ordered Sn0.5Si0.5O2 (space group C2) / DFT-LDA / volume: 16.6 Å³/atom
Si3Ge2Sn (space group P3m1), uniaxially strained by -1% along [1-100] / DFT (PBE) / volume: 23.7 Å³/atom
FeCo6Pt (space group P4/mmm), -1.5% (110) biaxial strain / EAM (force field) / volume: 11.3 Å³/atom
Ba2LaAg3O7 (space group Pmmm) / r2SCAN meta-GGA / volume: 15.8 Å³/atom
δ-Ni2Si, -3% (001) biaxial strain / PET-MAD-S 1.6 (machine-learned potential) / volume: 10.2 Å³/atom [lab value: unstrained Ni2Si (Pnma): volume 10.87 Å³/atom (diffraction)]
Ga5AlP6 (space group P3m1), uniaxially strained by +0.5% along [1-100] / DFT (PBE) / volume: 20.9 Å³/atom
HfZrCN (space group P4/mmm) / DFT (PBE) / volume: 12.2 Å³/atom
Y2Sc5N7 (space group R-3m) / DFT-LDA / volume: 11.8 Å³/atom